Computed values

formula	space group	system	theory	remark	result	lab value
Ru2CoNi	No. 156	-	r²SCAN	doubtful: it includes the strain energy of another functional's geometry	formation energy 0.14 eV/atom	-
V2OTeI2	No. 25	-	r2SCAN+rVV10	-	density of states N(E) averaged over approximately EF ± 0.2 eV 0.909 states/eV per atom	-
double perovskite Ba2YNbO6	-	-	HSE06@PBE	-	calculated minimum vertical band gap 4.829 eV	band gap = 3.8 eV (powder, diffuse reflectance)
Al2PAs	P3m1	+0.75% biaxial strain in the (0001) plane	PBEsol	without LO-TO splitting	highest-frequency Γ mode without LO–TO splitting 454 cm⁻¹	-
InGaAlN3	No. 156	-	PBEsol	-	lowest zone-center optical phonon frequency (negative if imaginary) 86.98 cm⁻¹	-
Cd5PbS6	Cm	-	r²SCAN	-	volume per atom 26.9 Å³ per atom	-
CuWO4	P-1	-	MS2	-	total magnetic moment per atom 0.17 μB per atom	-
SnCdZn4O6	No. 146	-	WC	-	volume per atom 13.1 Å³ per atom	-
Sr2HfTiO6	I4/m	+3.6% biaxial strain in the (001) plane, other dimensions held	PBEsol	-	average in-plane normal stress (+ tensile, − compressive) 11.71 GPa	-
YNi2Al3	No. 191	-	LDA (VWN)	-	density of states N(E) averaged over approximately EF ± 0.4 eV 0.480 states/eV per atom	-
CsCl-type AuZn	-	-	PBE	-	formation energy -0.22 eV/atom	formation enthalpy = -46.1 kJ/mol, or -0.239 eV/atom (298 K)
WO3	Pm-3m	-2% uniaxial strain along [110]	PBEsol	-	strain energy per atom 4.091 meV/atom; applied uniaxial stress (σ > 0 for tension) -4.612 GPa	-